Task: estimate the GGA-PBEsol result for YPt₂Ag₃ (Imm2).
Answer: resistivity at 300 K 24.4 μΩ cm

Q: What does r²SCAN give for RuNi₂Cu (P-6m2) ([1-100] axis strained uniaxially by -2.25%)?
A: The resistivity at 300 K is 9.7 μΩ cm.

Q: What does GGA-PBEsol give for TaNi2Si2 (I4/mmm)?
A: The resistivity at 300 K is 26.2 μΩ cm.

Task: estimate the GGA-PBEsol result for VWPt₆ (P-6m2).
Answer: resistivity at 300 K 21.1 μΩ cm

Task: estimate the GGA-PBEsol result for TiAg₂ (P6/mmm).
Answer: resistivity at 300 K 28.5 μΩ cm

Task: estimate the r²SCAN result for Ag (Fm-3m) (+2% uniaxial strain along [110]).
Answer: resistivity at 300 K 1.8 μΩ cm
In the lab, unstrained Ag (Fm-3m) shows a resistivity of 1.587 μΩ cm (polycrystal, 293 K, handbook value).

Task: estimate the GGA-PBEsol result for NbRhPtCu (I-4m2).
Answer: resistivity at 300 K 9.4 μΩ cm

Q: What does r²SCAN give for HfWC (P31m)?
A: The resistivity at 300 K is 69.0 μΩ cm.

Task: estimate the GGA-PBEsol result for LaPdSiN (P4/nmm).
Answer: resistivity at 300 K 28.0 μΩ cm

Task: estimate the GGA-PBEsol result for HfVInC (P-3m1) (in the TiVInC lattice).
Answer: resistivity at 300 K 34.0 μΩ cm

Task: estimate the r²SCAN result for WRuNi₂ (P4/mmm).
Answer: resistivity at 300 K 20.0 μΩ cm

Q: What does GGA-PBEsol give for Ca₂AgGa (Fm-3m)?
A: The resistivity at 300 K is 17.8 μΩ cm.